DFT results

Formula	Space group	System	Theory	Remark	Result	experiment
C6H7N3OS	P21/c	at 4 GPa	r2SCAN+D3(BJ)-ATM	-	mean atomic volume 8.6 A^3/atom	C6H7N3OS (P21/c) at ambient pressure: volume 10.95 Å³/atom (293 K, diffraction)
Mo2Ru3	P3m1, no. 156	-0.75% [0001] uniaxial strain	DFT (PBEsol)	-	mean atomic volume 14.1 A^3/atom	-
Ga2BPAs2	Imm2, no. 44	-	TASK	-	average electron effective mass 0.29 m0	-
Al2TeSe4	C2/m, no. 12	-	rVV10	-	bulk modulus B 22 GPa	-
Y2Ga2Si2N	I4/mmm, no. 139	-	PET-MAD-S 1.6 (machine-learned potential)	without LO-TO splitting	highest Γ-point phonon frequency 543 cm^-1	-
C2I4O2Pt2	C2/c, no. 15	1 GPa	r2SCAN+D3(BJ)	-	d_max from I to its first coordination shell 2.650 Å; ΔV/V0 -8.088 %	-
NiBiF5	C2/c, no. 15	up-up-down-down antiferromagnetic order	DFT (PBEsol)	-	magnetization M 0.00 μB/atom	-
PtIn2	I4/mcm, no. 140	at the lattice parameters of RhIn2	HSE06 hybrid DFT	-	computed energy gap 0.00 eV	-
PdSeBr	C2/m, no. 12	-	DFT (PBEsol)	-	computed Eg^dir 0.958 eV	-
dihafnium silicide	I4/mcm, no. 140	-1.5% [100] uniaxial strain	PET-OMat-S (machine-learned potential)	-	mean atomic volume 18.6 A^3/atom	-
C7H7NO2Te4	P2_1/c, no. 14	-	rVV10	-	lowest zone-center optical phonon frequency (negative if imaginary) 12.00 cm^-1	-
Cu4Ni2SiGeO10	Cm, no. 8	+0.75% [001] uniaxial strain	DFT (PBEsol)	doubtful	mean atomic volume 11.4 A^3/atom	-
Fe3AlGe2	P6/mmm	-	r2SCAN meta-GGA	-	computed energy gap 0.00 eV	-
WMoO6	R3m	-	DFT (PBEsol)	-	mean atomic volume 14.0 A^3/atom	-
FeZn6Ga6	C2/m, no. 12	-	TPSS	doubtful: it includes the strain energy of another functional's geometry	formation energy from the elements -0.02 eV per atom	-
Mo3WO12	Cm	-	SCAN+rVV10	-	median of the energy distribution of optical transitions 5.942 eV	-